Q: What does GGA-PBEsol give for NbZrP in Pnma, no. 62?
A: The volume is 16.6 Å³/atom.
When it is measured, the volume is 17.08 Å³/atom (diffraction).

Q: What does DFT-LDA give for As substituting for Sn in Si2GeSn in Pmma (12.5% As) (remark: doubtful)?
A: The density of states within about 0.4 eV of the Fermi level is 0.146 states/eV per atom.

Task: estimate the r2SCAN+D3(BJ) result for a sheet of In3GaSe3S in Cm (1 layer) (remark: doubtful).
Answer: ionization energy 6.23 eV

Task: estimate the HSE06@PBE result for a (1 0 0) slab of cotunnite (PbCl2) in Pnma, no. 62 (film 15.1 angstroms in thickness).
Answer: calculated band gap 3.82 eV
When PbCl2 (Pnma) is measured, the band gap is 4.86 eV (probably a direct gap, at an unstated temperature, from optical spectra, on microcrystals embedded in NaCl).